Calculated properties

With DFT (PBE), we obtain for a neutral Zn monovacancy (V_Zn) (site 1 of 2) in HgS₃Zn₂ (P6₃mc) (36-atom cell) a computed maximum bandgap in the neighbourhood of the Fermi energy of 0.814 eV and a computed HOMO-LUMO energy gap ΔEHL of 0.000 eV.

With DFT (PBEsol), we obtain for a neutral Na-on-In antisite (Na_In) in InNaSe₂ (R-3m) (28-atom cell) a computed maximum bandgap in the neighbourhood of the Fermi energy of 1.269 eV and a computed HOMO-LUMO energy gap ΔEHL of 0.000 eV.

With optB88-vdW, we obtain for GeSi₁₄Sn (P-4m2) a computed maximum bandgap in the neighbourhood of the Fermi energy of 0.383 eV and a computed HOMO-LUMO energy gap ΔEHL of 0.383 eV.

Calculations on a neutral Y monovacancy (V_Y) (site 2 of 2) in NbO₈TaY₂ (C2) (24-atom cell) with TPSS (remark: doubtful: the cell, or its vacuum, may be too small for this result) yield a computed maximum bandgap in the neighbourhood of the Fermi energy of 2.656 eV and a computed HOMO-LUMO energy gap ΔEHL of 0.087 eV.

With DFT (PBEsol), we obtain for Cd-site Ga (Ga_Cd) (site 4 of 4) in Cd₄MgSe₃Te₂ (Cm) (1 in 12) a computed maximum bandgap in the neighbourhood of the Fermi energy of 0.505 eV and a computed HOMO-LUMO energy gap ΔEHL of 0.000 eV.

Experiment gives undoped ZrO2 (tetragonal, P42/nmc) a band gap of 5.8 eV. With DFT-LDA, we obtain for P substituting for O in ZrO2 (P42/nmc) (1 in 16) a computed maximum bandgap in the neighbourhood of the Fermi energy of 1.057 eV and a computed HOMO-LUMO energy gap ΔEHL of 0.124 eV.

When AgInTe2 (I-42d) is measured, the band gap is 0.99 eV (300 K, indirect, absorption). Calculations on chalcopyrite silver indium ditelluride with PBE0 yield a computed maximum bandgap in the neighbourhood of the Fermi energy of 1.677 eV and a computed HOMO-LUMO energy gap ΔEHL of 1.677 eV.

When MgO3Zn2 (alloy, P63mc) is measured, the band gap is 3.99 eV (film, optical transmission). With HSEsol, we obtain for MgO₃Zn₂ (P3m1) a computed maximum bandgap in the neighbourhood of the Fermi energy of 2.743 eV and a computed HOMO-LUMO energy gap ΔEHL of 2.743 eV.